Calculated properties

Compound, Space group, System, Theory, Remark, Average volume per atom [Å^3/atom], lab value
C11H17NO3, "P1, triclinic", -, rVV10, -, 8.3, "volume = 8.79 Å³/atom (150 K, diffraction)"
Al6PtIrRh4, "P4/mmm, tetragonal", -, PET-OMat-S (machine-learned potential), -, 13.8, -
Ni, "Im-3m, cubic", -, DFT-LDA, -, 10.1, Ni (Fm-3m): volume = 10.94 Å³/atom (diffraction)
PdTe2, "P-3m1, trigonal", -1.5% (10-10) biaxial strain, HSE06 hybrid DFT, -, 24.0, "unstrained PdTe2 (P-3m1): volume = 23.90 Å³/atom (113 K, diffraction)"
CrSiO3, "Pmma, orthorhombic", parallel spin alignment, rev-vdW-DF2, -, 12.3, -
inverse Heusler CoFe2Ge, -, -, MACE-MPA-0 (machine-learned potential), -, 11.8, -
NbV7B8, C2, +2% biaxial strain in the (001) plane, PET-MAD-S 1.6 (machine-learned potential), -, 9.6, -
Mo2NbGe2Si4, "Fmm2, orthorhombic", -, DFT (PBEsol), -, 14.2, -
GaW2C, "P63/mmc, hexagonal", -, HSE06 hybrid DFT, -, 13.2, -
C8H12S4, "P-1, triclinic", external pressure of 3 GPa, rVV10, -, 9.4, -
BiCaSe2Br, "C2/m, monoclinic", -, DFT (PBEsol), -, 29.4, -
Zn6Si2NF, "Fm-3m, cubic", -, DFT (PBEsol), -, 14.4, -
In4AlP4Sb, Imm2, -, SevenNet-l3i5 (machine-learned potential), -, 27.0, -
Mg4SSe2Te, "C2, monoclinic", -, r2SCAN meta-GGA, -, 26.9, -
Al3CuCo3Ag, "P4mm, tetragonal", -, r2SCAN meta-GGA, -, 13.1, -
Bi3InSe2Te4, "Imm2, orthorhombic", -, PET-OMat-S (machine-learned potential), -, 32.9, -
WSiC2, R3m, +1.6% uniaxial strain along [1-100], r2SCAN meta-GGA, -, 11.7, -
La2CaO4, "Cmcm, orthorhombic", -, DFT (PBEsol), -, 16.2, -
Ti2FeSi2, "C2/m, monoclinic", -1% (001) biaxial strain, DFT-LDA, -, 13.2, -
double perovskite WCuSr2O6, -, -0.75% (100) biaxial strain, r2SCAN meta-GGA, -, 12.4, unstrained WCuSr2O6 (I4/m): volume = 12.32 Å³/atom (diffraction)
NiHf4Sb, "P4/mcc, tetragonal", -, HSE06 hybrid DFT, -, 20.2, -
MnSe2, P-3m1, -, vdW-DF-cx, -, 20.1, MnSe2 (Pa-3): volume = 22.02 Å³/atom (diffraction)
fct PtCo, -, -, DFT-LDA, -, 12.6, volume = 13.34 Å³/atom (diffraction)
ZnCd3S2Te2, "R3m, rhombohedral", +1% (0001) biaxial strain, PET-MAD-S 1.6 (machine-learned potential), -, 28.8, -
C12H24P2Te2, "P-1, triclinic", -, PET-OMAD-S+D3(BJ) (machine-learned potential), "doubtful: the cells may differ in a second way, such as a distortion that only some of them made, so their differences needn't come from the stated change", 9.4, -
Bi2AgF8, "C2/m, monoclinic", -, DFT (PBEsol), -, 13.5, -
PdWV6, "I4/mmm, tetragonal", -, SevenNet-0 (machine-learned potential), -, 14.0, -
Cu2Ni3Co, "P-3m1, trigonal", -, PET-OMat-S (machine-learned potential), -, 11.1, -
MgCeCu2, P63/mmc, -, r2SCAN meta-GGA, -, 19.1, -
Pd4Nb3, "I4/mmm, tetragonal", -, DFT (PBEsol), -, 15.9, -
Au4PdU, "F-43m, cubic", -, vdW-DF-cx, -, 18.5, -
Ta4AlSn, I422, -, MACE-MPA-0 (machine-learned potential), -, 18.5, -